DFT results

HSE06 hybrid DFT gives Au6PbBi (No. 25) a theoretical electronic band gap of 0.00 eV.

DFT-LDA predicts that cubic barium zirconate (-3% biaxial strain in the (110) plane) has a theoretical electronic band gap of 2.96 eV. In the lab, unstrained BaZrO3 (cubic perovskite, Pm-3m) shows a band gap of 5.3 eV.

HSE06 hybrid DFT gives BaSrMgH6 (No. 156) a theoretical electronic band gap of 3.83 eV.

DFT (PBEsol) gives LaIrC2 (No. 76) a theoretical electronic band gap of 0.00 eV.

rVV10 gives C13H10N4Te5 (No. 5) (-0.75% biaxial strain in the (010) plane) a theoretical electronic band gap of 1.08 eV.

HSE06 hybrid DFT predicts that ordered Ge1.5Si0.5C (No. 1) (at 5 GPa) has a theoretical electronic band gap of 0.00 eV.

evGW@r2SCAN gives beta-InSe (P63/mmc) (-1% uniaxial strain along [0001]) a theoretical electronic band gap of 1.43 eV. Measurements on unstrained InSe (P63/mmc) find a band gap of 1.34 eV (single crystal, 17 K, optical absorption edge).

r2SCAN+D3(BJ) gives SrClI (C2/m) a theoretical electronic band gap of 4.97 eV.

HSE06 hybrid DFT gives Mg3STe2 (No. 44) a theoretical electronic band gap of 2.82 eV.

DFT (PBEsol) predicts that Ba2TiSnO6 (No. 123) has a theoretical electronic band gap of 1.87 eV.

HSE06 hybrid DFT predicts that CaAu5Si2 (No. 71) (-0.5% uniaxial strain along [010]) has a theoretical electronic band gap of 0.00 eV.

HISS gives Ti4GaSiC2 (No. 187) (on the lattice of Ti4CdSiC2) a theoretical electronic band gap of 0.00 eV.

HSE06 hybrid DFT gives Ba2Pb4HfO8 (No. 139) (at 9 GPa) a theoretical electronic band gap of 1.69 eV.

DD-PBE0 predicts that cesium hexafluoroscandate (No. 225) has a theoretical electronic band gap of 11.02 eV.

HSE06+D3 gives selenium dioxide (No. 26) a theoretical electronic band gap of 5.18 eV.

r2SCAN0 predicts that CaTa2O6 (P4/mmm) has a theoretical electronic band gap of 4.62 eV. In the lab, CaTa2O6 (phase not stated) shows a band gap of 4.0 eV.

r2SCAN+SOC predicts that Cr3Ir (No. 221) has a theoretical electronic band gap of 0.00 eV. Experimentally, Cr3Ir (Pm-3n) has a band gap of 0 eV (a metal, no gap).

HSE06 hybrid DFT gives CsSn2Br5 (No. 140) (+3% uniaxial strain along [110]) a theoretical electronic band gap of 3.18 eV. When unstrained CsSn2Br5 (I4/mcm) is measured, the optical gap is 3.3 eV (powder, diffuse reflectance).

HSE06 hybrid DFT predicts that 4H-germanium carbide has a theoretical electronic band gap of 2.98 eV.

PBEsol+D3(BJ) predicts that In2AsP (Cm) (remark: doubtful: the gap is so narrow that the bands may be crossed or inverted) has a theoretical electronic band gap of 0.02 eV.

HSE06 hybrid DFT predicts that NbPt2Se3Te3 (Cm) (at 4 GPa) has a theoretical electronic band gap of 0.00 eV.

DFT (PBEsol) predicts that InFeGaF6 (No. 5) (spins up-down-up-down) has a theoretical electronic band gap of 0.20 eV.

PBEsol+DMFT gives Hf3Cr2C2N3 (No. 107) a theoretical electronic band gap of 0.00 eV.

r2SCAN+rVV10 gives MgZrCuRh (No. 111) a theoretical electronic band gap of 0.00 eV.